ScCrO3 (Pnma): theory against experiment

Néel temperature
- calculated, r2SCAN+U: 49 K
- lab: 73 K (by magnetic susceptibility and heat capacity)